First-principles data

According to r2SCAN+rVV10, orthorhombic CsAsSeS5 in Pmn2_1 has a shear modulus of 4 GPa and an E of 12 GPa. According to r2SCAN+rVV10, the (001) surface of MgZnP2Se6 in P21 has a γ_surf of 0.4 J/m2. At the r2SCAN+rVV10 level, monoclinic barium gallium selenide (Ba3GaSe5) in C2/m shows a shear modulus of 14 GPa and an E of 38 GPa. According to r²SCAN, the (150) face of orthorhombic calcium titanium nitride (CaTiN2) in Cmc2_1 has a γ_surf of 1.3 J/m2. At the r2SCAN+rVV10 level, the (11-22) face of trigonal AgSb2Se6 in P-31m shows a γ_surf of 0.3 J/m2. At the r²SCAN level, orthorhombic calcium rhodium palladium silicide (CaRhPdSi) in Cmcm shows a B0 of 116 GPa. At the r²SCAN level, hexagonal tantalum niobium nitride (Ta7Nb12N20) in P6_3/mmc shows a magnetic moment per atom of 0.0 μB per atom. At the HSE06+D3 level, Cs3Be2AsS2 in C2/m shows a formation energy of -1.0 eV per atom. According to r2SCAN+rVV10, monoclinic silver indium hafnium sulfide (AgInHfS4) in P2/m has a ρ of 5.66 g/cc, a formation energy with respect to competing phases of 57 meV/atom and a cohesive energy of 4.57 eV per atom. According to r²SCAN, tetragonal intermetallic BaPt50 in I4/m (remark: the magnetic order is undecided) has a maximum local magnetic moment of 0.29 Bohr magnetons, a magnetization of 0.18 T, an unsigned degree of spin polarisation at EF of 15 % and a lowest energy among non-FM spin configurations, referenced to FM of 1 meV per magnetic atom. According to r²SCAN, Hf2ZrC3 in P-3m1 has a cell volume per atom of 13 A^3/atom. At the r²SCAN level, trigonal Hf9Si8N16 in P31m shows a cell volume per atom of 12 A^3/atom. According to the RPA on parting layers (on PBEsol's orbitals, with r2SCAN+rVV10's spacing and relaxation), orthorhombic NaOH has an ACFDT-RPA exfoliation energy E_exf of 6.5 meV Å⁻². According to r²SCAN, tetragonal SrZnPF in P4/nmm has a cell volume per atom of 18 A^3/atom. In the lab, it shows a volume of 18.31 Å³/atom (diffraction). At the r²SCAN level, the (110) face of monoclinic silver mercury vanadium oxide (AgHgVO4) in C2/c shows a γ_surf of 0.4 J/m2. According to r2SCAN+rVV10, rhombohedral platinum selenide (Pt2Se3) in R-3m has a formation energy of -0.4 eV per atom. According to HSE06, monoclinic manganese gallium oxide (MnGaO3) in P2_1 has a maximum local magnetic moment of 3.31 Bohr magnetons, a magnetization of 0.22 T and a lowest energy among non-FM spin configurations, referenced to FM of -8 meV per magnetic atom. At the HSE06 level, Be3N2 in P63/mmc shows a cell volume per atom of 7 A^3/atom. In experiments on Be3N2 (Ia-3), the volume is 6.75 Å³/atom (diffraction). At the r2SCAN+rVV10 level, the (100) face of orthorhombic Zn5In4As4Te5 in Cmc2_1 shows a γ_surf of 0.5 J/m2. At the r²SCAN level, triclinic Nd8As7AtO32 in P1 shows a ρ of 6.16 g/cc. According to r²SCAN, rhombohedral lanthanum uranium oxide (La6UO12) in R-3 has a cell volume per atom of 17 A^3/atom. When it is measured, the volume is 16.62 Å³/atom (diffraction). At the LDA level, Ni4BP7 in R3 shows a ρ of 5.15 g/cc, a formation energy with respect to competing phases of 224 meV/atom and a DOS(EF) of 0.13 per eV per atom. At the r²SCAN level, tetragonal Ba16Sr7HgU8O48 in I4/mmm shows a magnetic moment per atom of 0.0 μB per atom. According to HSE06, orthorhombic BaSF in Cmce has a theoretical band gap of 2.9 eV. Experimentally, BaSF (C2/m) has a band gap of 2.7 eV (optical reflectance). According to r²SCAN, the (011) surface of MnMoO4 in Cmcm has a γ_surf of 0.4 J/m2. At the r²SCAN level, the (110) face of monoclinic lithium manganese palladium sulfide (LiMnPd14S16) in Cm (remark: may be polar) shows a γ_surf of 0.9 J/m2. According to r²SCAN, the (3-2-12) face of rhombohedral zinc tungsten oxide (ZnW6O12) in R-3 has an electron work function of 4.2 eV. According to r2SCAN+rVV10, cubic Sr3GeO5 in Pa-3 has a magnetic moment per atom of 0.0 μB per atom. According to r2SCAN+rVV10, BaIr2P2 in I4/mmm has a formation energy of -1.0 eV per atom. According to HSEsol, monoclinic Cd15Zn16InPTe31 in Cm has a theoretical band gap of 1.7 eV. At the LDA level, orthorhombic LiGdSiO4 in Pnma (compare: structure) shows a volume in the local-density approximation of 11.63 A^3/atom, a formation energy in the local density approximation of -3.272 eV per atom and a highest LDA on-site magnetic moment of 6.76 Bohr magnetons. At the HSE06+D3 level, rhombohedral BiPt2P7F24 in R3m shows a cell volume per atom of 17 A^3/atom.